First-principles data

Compound	Symmetry	Theory	Atomic volume [Å3/atom]	experiment
VPO4	P3121, trigonal	r2SCAN+U	13.8	VPO4 (Cmcm): volume 10.65 Å³/atom (diffraction)
Fe3CrO6	C2, monoclinic	r2SCAN+U	10.8	-
TiTaSi4	P6222	DFT (r2SCAN)	14.2	-
Tl2FeVS4	P4222, tetragonal	DFT (r2SCAN)	24.5	-
LuScNi2P2	P-3m1, trigonal	DFT (r2SCAN)	15.3	-
Ag2ZnSe2	P-4m2, tetragonal	r2SCAN+rVV10	21.8	-
Gd2Al	Pnma, orthorhombic	DFT (r2SCAN)	27.0	-
PbS2O6	R-3, rhombohedral	r2SCAN+rVV10	15.9	-